Compound  Symmetry  System  Method  Remark  Result  lab value
ZnMnSe2  I-42d  temperature: 300  Boltzmann equation in the hybrid HSE06  without scattering by spins  average lattice thermal conductivity at 300 K (HSE06) 11.6 W/mK; lattice thermal conductivity along the least conductive direction at 300 K (BTE, HSE06) 11.57 W/mK; HSE06 Boltzmann-transport lattice thermal conductivity anisotropy (highest/lowest direction) at 300 K 1.01  -
(101)-oriented Cs8Ta6O19 surface  I4/m  -  r2SCAN  -  valence band maximum below the vacuum level 4.11 eV  -
ZnGeF6  Fm-3m  -  r2SCAN  -  theoretical density 3.78 g/cm^3; energy relative to competing phases 29 meV/atom; cohesive energy Ec 3.92 eV/atom  -
Sr5Ru2O9  I4/mmm  -  r2SCAN  -  G-modulus 75 GPa; modulus of elasticity 191 GPa  -
ZrTc4Ge3  Im-3m  -  r2SCAN  -  calculated Eg 0.00 eV  -
Tl2MgNiGaAl9F36  P-1  -  r2SCAN  -  theoretical density 4.03 g/cm^3; energy relative to competing phases 4 meV/atom; cohesive energy Ec 5.10 eV/atom  -
AgCuO2  C2/m  -  HSE06  -  V/N 13.2 A^3/atom  AgCuO2 (R-3m): volume = 12.39 Å³/atom (diffraction)
AlNbO3  P-6m2  -  r2SCAN+rVV10  -  G-modulus 139 GPa; modulus of elasticity 353 GPa  -
GdCr2SbO6  Pc  gap: HSE06, wavelength: 589, thickness: 500  r2SCAN with independent particles and HSE06's gap, where absorption reaches 1 per μm  by direct transitions alone, 0.29 eV above the indirect gap  optical absorption edge taken at α = 1 μm⁻¹ 3.65 eV  -
Na3VMn6Ga2As8  P-3m1  -  r2SCAN  -  theoretical density 4.81 g/cm^3; energy relative to competing phases 104 meV/atom; cohesive energy Ec 3.26 eV/atom; density of states at the Fermi energy 0.18 per eV per atom  -
Ni(NO3)2  Pa-3  temperature: 300  Boltzmann equation in the hybrid HSE06  -  average fractional linewidth Γ/ω at T = 300 K from the HSE06 phonon BTE 4.40 %; coherence fraction κC/κL at 300 K (HSE06, BTE) 23.00 %  -
HfW2O8  C2/m  -  HSE06  -  calculated smallest direct band-gap energy Eg,dir 4.75 eV; theoretical density 5.98 g/cm^3; energy relative to competing phases 7 meV/atom  -
LuIrGe  Pnma  -  r2SCAN  -  total magnetic moment per atom 0.00 μ_B/atom  -
PoO2  Pa-3  -  r2SCAN  -  ΔHf -1.01 eV/atom  PoO2 (Fm-3m): formation enthalpy = -60 kcal/mol, or -0.867 eV/atom (298 K)
BaNiTe2  Cmcm  -  r2SCAN  -  total magnetic moment per atom 0.00 μ_B/atom  -
(111)-oriented MgPdSn surface  F-43m  -  r2SCAN  -  surface energy 0.93 J/m^2  -
V2RuSi  Pma2  -  r2SCAN  -  V/N 12.8 A^3/atom  -
Sn2Se3  P-3m1  -  r2SCAN, for the best-conducting or the mean polarisation  -  lowest plasmon energy (best-conducting or mean polarization) 1.37 eV  -
Ca4In2Te5  R-3m  -  r2SCAN  -  theoretical density 4.77 g/cm^3; energy relative to competing phases 26 meV/atom; cohesive energy Ec 3.69 eV/atom  -
SrBi2SnS5  P3m1  -  r2SCAN with the gap of HSE06, with independent particles  -  optical constant k of the film at 365 nm 1.70; film n at 365 nm 4.13  -
La2O2Te  I4/mmm  -  HSE06  with a line 66% as strong at 304 cm⁻¹  HSE06 Raman shift of the most intense line above 50 cm⁻¹ 424 1/cm  -
PdTi4N3  P63/mmc  -  r2SCAN  -  V/N 11.1 A^3/atom  -
NaLiZn4In2Te8  P-42m  -  HSE06  -  calculated Eg 1.97 eV  -
RbCu3O2  P-3m1  -  r2SCAN  -  ΔHf -0.79 eV/atom  -